{"compound": "Zr3CrSe6", "space_group": "R-3, No. 148", "method": "DFT-LDA", "magnetic moment [μB per atom]": 0.38}
{"compound": "Cr4SnS8", "space_group": "F-43m, No. 216", "system": "up-up-down-down spin configuration", "method": "r2SCAN meta-GGA", "magnetic moment [μB per atom]": 0.00}
{"compound": "UFe2Ge2", "space_group": "I4/mmm, No. 139", "method": "rVV10", "magnetic moment [μB per atom]": 0.27}
{"compound": "GdAlH6", "space_group": "R-3m", "method": "TASK", "magnetic moment [μB per atom]": 0.88}
{"compound": "K3CeP2S8", "space_group": "P21/c", "method": "r2SCAN meta-GGA", "magnetic moment [μB per atom]": 0.07}
{"compound": "L10 FePd", "method": "r2SCAN meta-GGA", "magnetic moment [μB per atom]": 1.73, "measured": "Fe0.5Pd0.5 (alloy, Fm-3m): saturation moment per atom = 1.604 μB"}
{"compound": "DyCoGa5", "space_group": "P4/mmm, No. 123", "method": "DFT (PBEsol)", "magnetic moment [μB per atom]": 0.65}
{"compound": "Au2MnSiSe4", "space_group": "I-42m, No. 121", "method": "DFT (PBEsol)", "magnetic moment [μB per atom]": 0.62}
{"compound": "MnN2Se2", "space_group": "P-3m1, No. 164", "method": "DFT-LDA", "magnetic moment [μB per atom]": 0.56}
{"compound": "C4H12Br4CuN2", "space_group": "C2/c, No. 15", "system": "9 GPa", "method": "r2SCAN+SOC", "magnetic moment [μB per atom]": 0.04}
{"compound": "AgFeS2", "space_group": "P63/mmc, No. 194", "method": "HSE06 hybrid DFT", "magnetic moment [μB per atom]": 0.25}
{"compound": "Cs2ReF6", "space_group": "P-3m1, No. 164", "method": "AM05", "magnetic moment [μB per atom]": 0.33}
{"compound": "Mg2CrAsO6", "space_group": "Cmcm, No. 63", "method": "r2SCAN meta-GGA", "magnetic moment [μB per atom]": 0.00}
{"compound": "VMoO5", "space_group": "P4/n", "method": "mBEEF", "remark": "doubtful", "magnetic moment [μB per atom]": 0.14}
{"compound": "C8H5NiS5", "space_group": "P21, No. 4", "method": "DFT (PBEsol)", "magnetic moment [μB per atom]": 0.05}
{"compound": "Pd2CoNi4", "space_group": "Imm2, No. 44", "method": "GAM", "magnetic moment [μB per atom]": 0.77}
{"compound": "CoNi4Cu3", "space_group": "Cmm2", "method": "DFT (PBEsol)", "magnetic moment [μB per atom]": 0.41}
{"compound": "Cs2Eu2AsSb", "space_group": "P4mm, No. 99", "method": "SCAN+rVV10", "magnetic moment [μB per atom]": 2.33}
{"compound": "CrNi3", "space_group": "Pmmm, No. 47", "method": "DFT-LDA", "magnetic moment [μB per atom]": 0.00}
{"compound": "Na2MoOCl5", "space_group": "I4mm, No. 107", "method": "r2SCAN meta-GGA", "magnetic moment [μB per atom]": 0.11}
{"compound": "MgV2O5", "space_group": "Cmcm, No. 63", "system": "+2.4% axial strain in the [001] direction", "method": "HSE06 hybrid DFT", "magnetic moment [μB per atom]": 0.25}
{"compound": "Fe3Pt2PdNi6", "space_group": "Pmm2, No. 25", "method": "HSE06 hybrid DFT", "magnetic moment [μB per atom]": 1.37}
{"compound": "Fe2Co7Pt3", "space_group": "Cm, No. 8", "method": "HSE06 hybrid DFT", "magnetic moment [μB per atom]": 1.77}
{"compound": "Co3NiAl2", "space_group": "Cm, No. 8", "system": "(100) in-plane biaxial strain of -0.8%", "method": "r2SCAN meta-GGA", "magnetic moment [μB per atom]": 0.81}